Simulation summary

Ta2V3B2 [C2/m] / r2SCAN / volume 12.2 Å³/atom
rhombohedral Ag₂SrSe₂ [R3̄m] / r2SCAN / volume 24.1 Å³/atom
monoclinic BiSbF₈ [P2₁/m] / r2SCAN+rVV10 / volume 14.3 Å³/atom
tetragonal Al₂ScY [P4/mmm] / r2SCAN / volume 21.2 Å³/atom
Y6Rh2C [P21/c] / r2SCAN / volume 24.3 Å³/atom
trigonal PuNiBiO₆ [P3̄1c] / r2SCAN+U / volume 13.6 Å³/atom
Sr2PtTiO6 [P21/c] / r2SCAN / volume 12.1 Å³/atom
Y6GeSe2S3 [C2/m] / r2SCAN / volume 22.8 Å³/atom
rhombohedral KRb₃Cs₄Br₈ [R3̄m] / r2SCAN+rVV10 / volume 42.8 Å³/atom
FrNaCl2 [P4/nmm] / r2SCAN+rVV10 / volume 32.7 Å³/atom
trigonal Ir₇Rh₂ [P3̄1m] / r2SCAN / volume 14.1 Å³/atom
α-calcium silicon nitride / r2SCAN / volume 12.1 Å³/atom; vs experiment: volume 12.11 Å³/atom (150 K, diffraction)
cubic Pd₂HfMg [Fm3̄m] / r2SCAN / volume 17.0 Å³/atom
CuScSnS4 [Imma] / r2SCAN / volume 20.4 Å³/atom
cubic AlIrCoTi [F4̄3m] / r2SCAN / volume 13.4 Å³/atom
rhombohedral AgCu₂Sr [R3m] / r2SCAN / volume 21.6 Å³/atom
orthorhombic GaAgCa₃ [Cmcm] / r2SCAN / volume 28.2 Å³/atom
LaCo2Ga [R-3m] / r2SCAN / volume 19.6 Å³/atom
tetragonal CmAsO₄ [I4₁/a] / r2SCAN / volume 12.6 Å³/atom
monoclinic Ga₂Cu₄LaCa₂ [C2/m] / r2SCAN / volume 20.1 Å³/atom
tetragonal PtFe₅ [P4/mmm] / r2SCAN / volume 12.5 Å³/atom
monoclinic Co₃Sc₂Ge₅ [C2/c] / r2SCAN / volume 15.0 Å³/atom
tetragonal ZrCaP [P4/nmm] / r2SCAN / volume 22.1 Å³/atom
Na2CeYTe4 [P2/m] / r2SCAN+rVV10 / volume 32.3 Å³/atom